First-principles data

ordered Hf₀.₇₅Ti₀.₂₅N (space group Pm3̄m), neutral Ti(Hf), 32-atom cell by r2SCAN -> near-Fermi-level density of states (DOS, window half-width ≈ 0.4 eV) 0.361 states/eV per atom
crednerite CuMnO₂ by LDA (remark: not the ground state) -> near-Fermi-level density of states (DOS, window half-width ≈ 0.4 eV) 0.292 states/eV per atom, spin polarisation in the vicinity of the Fermi level 17.41 %, highest spin magnetic moment among all atomic sites 3.590 μ_B [measured: ordered moment = 3.03 μB (for Mn, roughly, at 4 K, by neutron diffraction, on a powder)]
Ag1 Pt2 Zn1 (space group P4/mmm), neutral V(Pt), 32-atom cell by PBEsol -> near-Fermi-level density of states (DOS, window half-width ≈ 0.4 eV) 0.467 states/eV per atom
Co1 P1 W1 (space group Pnma) by rev-vdW-DF2 -> near-Fermi-level density of states (DOS, window half-width ≈ 0.4 eV) 0.642 states/eV per atom
WGeSi (space group I4mm), Al substituting for Ge, 11.1% Al by AM05 (remark: doubtful: the average over energy may be far from the value at the Fermi level itself, and can even change the other way) -> near-Fermi-level density of states (DOS, window half-width ≈ 0.4 eV) 0.205 states/eV per atom
BaCdSnH2 (space group P3m1), neutral Sn-on-Cd antisite, 40-atom cell by PBEsol -> near-Fermi-level density of states (DOS, window half-width ≈ 0.4 eV) 0.134 states/eV per atom
C2 Mo1 Si1 (space group P4̄m2) by PBE -> near-Fermi-level density of states (DOS, window half-width ≈ 0.4 eV) 0.659 states/eV per atom
HfWO4 (space group P-1), Nb substituting for W, 16.7% Nb by r2SCAN -> near-Fermi-level density of states (DOS, window half-width ≈ 0.4 eV) 0.443 states/eV per atom
Cr1 S8 Sn2 W1 (space group Pmm2) by r2SCAN -> near-Fermi-level density of states (DOS, window half-width ≈ 0.4 eV) 0.376 states/eV per atom
MoRu2Al (space group Fm-3m), In substituting for Al, 1 in 8 by optB88-vdW -> near-Fermi-level density of states (DOS, window half-width ≈ 0.4 eV) 0.793 states/eV per atom
Au by PBE -> near-Fermi-level density of states (DOS, window half-width ≈ 0.4 eV) 0.325 states/eV per atom, modulus of rigidity (Hill average) 18.71 GPa, Hill-averaged Young's modulus 53.72 GPa, single-crystal elastic constant C11 153.1 GPa, single-crystal elastic constant C12 131.5 GPa, single-crystal elastic constant C44 27.02 GPa [measured: shear modulus = 27 GPa, Young's modulus = 78 GPa (isotropic), C11 = 186 GPa (fcc, single crystal, 298 K), C12 = 163 GPa (single crystal, 300 K), C44 = 42 GPa (fcc)]
Co1 Si4 W1 (space group P4/mmm), neutral Wᵢ, 24-atom cell by PBE -> near-Fermi-level density of states (DOS, window half-width ≈ 0.4 eV) 0.375 states/eV per atom
Hf4 Sn1 Zr3 (space group Pmm2), neutral V(Zr) (site 3 of 3), 32-atom cell by PBEsol -> near-Fermi-level density of states (DOS, window half-width ≈ 0.4 eV) 1.029 states/eV per atom
Cr2 P3 W1 (space group P6̄m2), Fe(Cr), 1 in 8 by rVV10 -> near-Fermi-level density of states (DOS, window half-width ≈ 0.4 eV) 0.547 states/eV per atom, spin polarisation in the vicinity of the Fermi level -1.24 %, highest spin magnetic moment among all atomic sites 1.167 μ_B
Ni1 Si1 (space group Pmmn) by LDA -> near-Fermi-level density of states (DOS, window half-width ≈ 0.4 eV) 0.286 states/eV per atom
In1 Pd2 Sr2 (space group P1̄), Ag(In), 1 in 6 by PBEsol -> near-Fermi-level density of states (DOS, window half-width ≈ 0.4 eV) 0.469 states/eV per atom
MgAl3 (space group Cmmm), neutral Al-on-Mg antisite, 32-atom cell by PBEsol (remark: doubtful: the k-mesh, or the interpolation on it, may be too coarse) -> near-Fermi-level density of states (DOS, window half-width ≈ 0.4 eV) 0.350 states/eV per atom
AuGa2 (space group Fm-3m) by LDA (remark: doubtful) -> near-Fermi-level density of states (DOS, window half-width ≈ 0.4 eV) 0.287 states/eV per atom
Mo1 Nb2 Si6 (space group C222), neutral V(Mo), 36-atom cell by rSCAN -> near-Fermi-level density of states (DOS, window half-width ≈ 0.4 eV) 0.315 states/eV per atom
S7 Sn2 Te1 Ti2 (space group Pm), neutral V(S) (site 7 of 7), 24-atom cell by PBE+D3(BJ) (remark: doubtful) -> near-Fermi-level density of states (DOS, window half-width ≈ 0.4 eV) 0.189 states/eV per atom
ordered Hf₀.₅Ti₀.₅ (space group Cm) by PBEsol -> near-Fermi-level density of states (DOS, window half-width ≈ 0.4 eV) 1.144 states/eV per atom
ZrSnTe4 (space group P-3m1), Bi substituting for Te (next to 3 Zr), 25% Bi by r2SCAN+rVV10 -> near-Fermi-level density of states (DOS, window half-width ≈ 0.4 eV) 0.529 states/eV per atom
C1 Ga4 (space group R3̄m), neutral V(C) (4-fold site), 30-atom cell by r2SCAN -> near-Fermi-level density of states (DOS, window half-width ≈ 0.4 eV) 0.233 states/eV per atom
TlIn (space group R-3m), Pb substituting for In, 1 in 16 by PBE -> near-Fermi-level density of states (DOS, window half-width ≈ 0.4 eV) 0.557 states/eV per atom